Computed values

barium tin sulfide BaSnS2 (P21/c) by vdW-DF2 (remark: it relaxed far from the starting structure) -> E_f -1.51 eV per atom
cubic perovskite potassium trifluorozincate by revTPSS -> E_f -2.49 eV per atom
tetragonal pentamolybdenum trisilicide (I4/mcm) by PBE0 -> E_f -0.41 eV per atom; vs expt.: formation enthalpy -74 kcal/mol, or -0.401 eV/atom (298 K)
yttrium(III) chloride (C2/m) by r2SCAN0 -> E_f -2.69 eV per atom; vs expt.: formation enthalpy -974.3 kJ/mol (298 K)
B2 IrAl (Pm-3m) by r2SCAN0 -> E_f -1.33 eV per atom; vs expt.: formation enthalpy -185 kJ/mol (give or take 0.018, by direct synthesis calorimetry)
KAg2SbS4 (I-42m) by r2SCAN0 -> E_f -0.56 eV per atom
B2 HfRu by B3LYP -> E_f -1.04 eV per atom; vs expt.: formation enthalpy -183.6 kJ/mol (calorimetry)
sodium zinc tin sulfide Na2ZnSn2S6 (Fdd2) by revPBE+D3 -> E_f -0.74 eV per atom
In1 P1 S4 (I-4) by revTPSS -> E_f -0.38 eV per atom
D022 VNi3 (I4/mmm) by vdW-DF3-opt2 -> E_f -0.26 eV per atom
copper aluminate spinel by r2SCAN -> E_f -2.49 eV per atom; vs expt.: formation enthalpy -1824 kJ/mol (powder, DSC of the reaction with CO)
TeCl4 (C2/c) by HSE06 (remark: it relaxed far from the starting structure) -> E_f -0.63 eV per atom; vs expt.: formation enthalpy -324 kJ/mol (298 K)